Calculated properties

Calculations on SnPtS4 in P2/c with HSE06 yield a formation energy of -0.45 eV/atom.

With HSE03, we obtain for LiHg2InSe2S2 in P-4 (-1% biaxial strain in the (001) plane) a calculated band gap of 1.33 eV.

Calculations on NpSbTe in P4/nmm with LDA (VWN) yield a net spin moment of 1.25 μB/atom.

With r2SCANh, we obtain for VHfBr6 in P-31m (magnetic configuration: parallel) a calculated band gap of 2.00 eV.

With r2SCAN, we obtain for BiLi7O6 in R3 a V/N of 9.7 Å^3/atom.

Calculations on Zr12AlSi5C6 in P-62m with PBEsol yield a formation energy of -0.83 eV/atom.

As measured, unstrained Sr2SnO4 (Cmce) has an optical gap of 4.6 eV (roughly, at an unstated temperature, by optical absorption). Calculations on Sr2SnO4 (strontium orthostannate) in P4_2/ncm (biaxially strained by +3.6% in the (001) plane, cell otherwise fixed) with LC-ωPBE yield a calculated band gap of 9.40 eV.

Calculations on Ti4S4Se3Te in P3m1 with LDA yield a near-Fermi-level density of states (DOS, window half-width ≈ 0.4 eV) of 0.411 states/eV per atom.

With LDA, we obtain for UFe2Si2 in I4/mmm (+1.5% biaxial strain in the (001) plane) a V/N of 13.9 Å^3/atom.

Calculations on MgIn2GaSn2 in Ibam with r2SCAN+D3(BJ) yield a V/N of 24.8 Å^3/atom.

With PBEsol, we obtain for BiLaSrBaO6 in Cm (with the lattice vectors of BaSrLaTaO6) a strong-absorption onset (α = 10 μm⁻¹) of 3.013 eV, a spectral reflectance at 589 nm of 16.80 %, a n(589 nm) of 2.389, an extinction coefficient κ (λ = 589 nm) of 0.000, a n(193 nm) of 3.038 and an extinction coefficient κ (λ = 193 nm) of 1.245.

Calculations on InZnY in P-6m2 with PET-MAD-S 1.6 (machine-learned potential) (remark: without LO-TO splitting) yield a maximum zone-center phonon frequency (no LO-TO splitting) of 194 1/cm.

With LC-ωPBE, we obtain for CoBaNaH6 in F-43m ([110]–[001] shear strain: +3.38%) a calculated lowest direct bandgap of 9.700 eV, an elastic strain energy of 0.623 meV atom⁻¹ and a shearing stress (τ) of 0.484 GPa.

Calculations on AgCN (silver cyanide) in R3m ((11-20)-plane biaxial strain: +0.5%) with r2SCAN+D3(BJ) (remark: doubtful: it relaxed to a cell whose proportions differ from the given one's by over 8%) yield an electron band mass of 0.59 m_0.

With LAK, we obtain for PbNa2SiSe4 in I-42m (remark: doubtful) an electron band mass of 0.59 m_0.

Calculations on Cu3CS4 in I-42m with HSE06 yield a formation energy of 0.00 eV/atom.

As measured, unstrained BeO (P63mc) has a volume of 6.90 Å³/atom (diffraction). Calculations on wurtzite BeO in P63mc (-1.2% uniaxial strain along [1-100]) with PET-OMat-S (machine-learned potential) yield a V/N of 7.0 Å^3/atom.

With r2SCAN+rVV10, we obtain for Ni2Ir2Ru3 in R-3m a near-Fermi-level density of states (DOS, window half-width ≈ 0.2 eV) of 1.208 states/eV per atom.

With HSE06, we obtain for CuCo2NbTi in Cmmm (remark: doubtful: it includes the strain energy of another functional's geometry) a total energy with respect to the Pmc21-ordered phase of 8.137 meV atom⁻¹.

With rVV10, we obtain for C4H4As8 in P2_1/c a formation energy of 0.21 eV/atom.

With PBEsol, we obtain for AuGaS2 in I-42d a spectral reflectance at 589 nm of 34.12 % and a n(193 nm) of 1.986.

With RPA@r2SCAN, we obtain for HfMoNb in P3m1 an energy relative to the P4/nmm phase of 20.36 meV atom⁻¹.

Calculations on TiZr2Se6 in P-31m with rev-vdW-DF2 yield a V/N of 23.9 Å^3/atom.

Calculations on Rb2N2F in C2/m ([001]–[010] shear strain: +1.2%) with SG4 yield a near-Fermi-level density of states (DOS, window half-width ≈ 0.2 eV) of 0.497 states/eV per atom.